Simulation summary

- tetragonal Al2 P1 Sb1 (space group P4̄m2, no. 115): DFT-PBEsol Debye temperature from elastic wave velocities 364.1 K
- hexagonal Au1 In1 Ni2 (space group P6mm, no. 183): PET-OMat-S (machine-learned potential) average volume per atom 16.7 A^3/atom
- tetragonal Ge1 O4 V1 (space group I4₁md, no. 109): DFT (r2SCAN) (remark: doubtful: two programs disagree under PBEsol) optical reflectivity at a wavelength of 589 nm 24.49 %, n at 589 nm 2.951, imaginary refractive index (193 nm) 1.223
- Sc2Bi3SbTe9 (space group Cm), Zr substituting for Bi (site 1 of 3), 11.1% Zr: HSE06+D3(BJ) calculated energy of the lowest unoccupied state relative to the highest occupied state 0.848 eV, net spin magnetization integrated over the cell 1 μ_B, maximum spin magnetic moment on a single atom 0.554 μ_B
- trigonal In2 La2 Ni1 Pt3 (space group P3m1, no. 156), (112̄0) surface plane, 6.9 Å film: DFT-PBEsol surface energy γ 1.18 J/m2
- Gd2O3, (11-20) film, about 7 Å thick: hybrid DFT (HSE06) calculated energy band gap 3.65 eV
- ZrO2 (space group Pca21), Ca substituting for Zr, 12.5% Ca: DSH calculated maximum bandgap in the neighbourhood of the Fermi energy 3.122 eV, calculated energy of the lowest unoccupied state relative to the highest occupied state 2.055 eV, net spin magnetization integrated over the cell 2 μ_B, maximum spin magnetic moment on a single atom 0.719 μ_B; vs experiment: undoped ZrO2 (P21/c): band gap = 5.5 eV
- monoclinic Cr1 Pd1 Pt3 (space group Cm, no. 8): DFT (r2SCAN) bulk modulus B0 216 GPa
- tetragonal Co8 Mn1 (space group I4/mmm, no. 139), (001) surface plane, 6.9 Å film: DFT-PBEsol surface energy γ 2.86 J/m2
- rhombohedral B1 Rb1 S2 (space group R3̄c, no. 167), (101̄0) surface plane, 7.6 Å film: hybrid DFT (HSE06) calculated Eg (direct) 3.800 eV
- SrRuO3 (space group R-3c), neutral O vacancy, 30-atom cell: DFT (r2SCAN) maximum spin magnetic moment on a single atom 1.270 μ_B
- SrCa2Au3 (space group P4/mmm), (101) surface, 10.3 Å film: DFT (r2SCAN) ⟨dNN⟩ 3.025 Å, height difference between the highest and lowest nuclei in the film 8.850 Å, shortest interatomic contact 2.937 Å